Calculated properties

Task: estimate the DFT-r2SCAN result for a (1 1 0)-oriented surface of LaScPd2 (P4/mmm) (7.2-Å-thick slab).
Answer: work function 3.00 eV

Task: estimate the v2-sregTM result for an ultrathin sheet of TaBSe (R-3m) (1 layer thick).
Answer: DOS within ~0.2 eV of E_F 0.196 states/eV per atom

Task: estimate the rVV10 result for CoTeMoO6 (P21212) (remark: not the ground state).
Answer: largest single-site spin moment (m_max) 2.557 μB
Measurements on it find an ordered moment of 3.13 μB (for Co, 10 K, powder neutron diffraction).

Q: What does r2SCAN+rVV10 give for Mn substituting for Mg (6-fold site) in Mg2SiO4 (Cmc21) (1 in 12)?
A: The calculated largest energy gap near the Fermi level is 3.060 eV and the calculated electronic gap between occupied and empty levels is 3.060 eV.
When undoped Mg2SiO4 (forsterite, Pnma) is measured, the band gap is 8.7 eV (300 K, normal-incidence specular reflectance).

Task: estimate the DFT-PBEsol result for a neutral vacancy on the Sc sublattice (VSc) in Ba2ScPbO6 (Fm-3m) (40-atom supercell) (remark: doubtful: the average over energy may be far from the value at the Fermi level itself, and can even change the other way).
Answer: DOS within ~0.4 eV of E_F 0.907 states/eV per atom

Q: What does DFT-HSE06 give for Ti5InBi2 (I4/mcm)?
A: The DOS within ~0.4 eV of E_F is 0.596 states/eV per atom.

Q: What does rev-vdW-DF2 give for Ta2WTeS5 (Cm)?
A: The DOS within ~0.4 eV of E_F is 0.282 states/eV per atom.

Q: What does PET-OMAD-S+D3(BJ) (machine-learned potential) give for GeGaSbSe (P3m1) (remark: doubtful: it relaxed to a cell whose proportions differ from the given one's by over 8%)?
A: The elastic stiffness c44 is 25.31 GPa and the ν_VRH is 0.244.

Q: What does DFT-r2SCAN give for Hg replacing Zn (HgZn) (6-fold site) in TaZn2 (P63/mmc) (1 out of 24)?
A: The substitutional energy is 1.16 eV.

Task: estimate the DFT-r2SCAN result for N replacing O (NO) (4-fold site) in CaSc2MoO6 (R3) (1 out of 24).
Answer: total magnetic moment per cell 7 μB

Task: estimate the MVS result for Ga replacing Ge (GaGe) (site 1 of 3) in La2Ni3AlGe4 (P-4m2) (x_Ga = 25%).
Answer: DOS within ~0.4 eV of E_F 0.455 states/eV per atom

Task: estimate the DFT-r2SCAN result for SrPb5Te6 (P-31m).
Answer: calculated energy band gap 0.41 eV

Task: estimate the DFT-HSE06 result for the (010) surface of IrTe5 (C2/m) (10.2 Å film).
Answer: calculated energy band gap 0.00 eV

Task: estimate the optB88-vdW result for a (0 1 0)-oriented surface of alpha-tungsten diphosphide (4.7-Å-thick slab) (remark: doubtful: it includes the strain energy of another functional's geometry).
Answer: E_surf 1.97 J/m^2

Task: estimate the DFT-r2SCAN result for a (1 0 0)-oriented surface of Pt4CuGa (C2/m) (16.5-Å-thick slab).
Answer: E_surf 1.78 J/m^2

Q: What does r2SCAN+D3(BJ) give for an ultrathin sheet of TaMo2S6 (Cm) (1 layer thick)?
A: The DOS within ~0.2 eV of E_F is 0.280 states/eV per atom.

Q: What does r2SCAN+rVV10 give for a (1 0 1)-oriented surface of Fe3Co2Pd (P4/mmm) (10.4-Å-thick slab)?
A: The E_surf is 2.71 J/m^2.

Q: What does DFT-HSE06 give for chalcopyrite magnesium silicon phosphide?
A: The calculated largest energy gap near the Fermi level is 1.987 eV and the calculated electronic gap between occupied and empty levels is 1.987 eV.
As measured, it has a band gap of 2.34 eV (chalcopyrite, UV-vis-NIR transmittance).

Q: What does DFT-r2SCAN give for a neutral Ir vacancy in TaIr2Cu (I4/mmm) (32-atom cell)?
A: The average outward displacement of the defect's nearest neighbors is -0.031 Å and the maximum host-atom displacement is 0.073 Å.

Task: estimate the r2SCAN+D3(BJ) result for NbVS5 (P21/m).
Answer: cell volume per atom 18.4 Å³/atom

Task: estimate the PBEsol+DMFT result for Ba2CuF6 (Cmce).
Answer: long-time d-shell moment in the paramagnet (maximum over sites) 0.945 μB and max. instantaneous d moment 0.976 μB

Q: What does HSEsol give for a (1 0 0)-oriented surface of ordered Mg0.2Zn0.8Se (I-4) (18.0-Å-thick slab)?
A: The calculated energy band gap is 1.94 eV.

Task: estimate the DFT-r2SCAN result for Ge replacing C (GeC) in HfZrCS (P-6m2) (1 out of 8).
Answer: unit cell dimension a 3.454 Å, c-axis length 12.16 Å, mean dopant–neighbour distance over the 6 closest atoms 2.524 Å and lattice volume change on a per-atom basis 3.401 %

Q: What does optPBE-vdW give for a neutral N interstitial in Hf4ZrTiN6 (P3) (36-atom cell, from the pure elements) (remark: doubtful: it includes the strain energy of another functional's geometry)?
A: The defect formation enthalpy ΔH_f is 2.98 eV.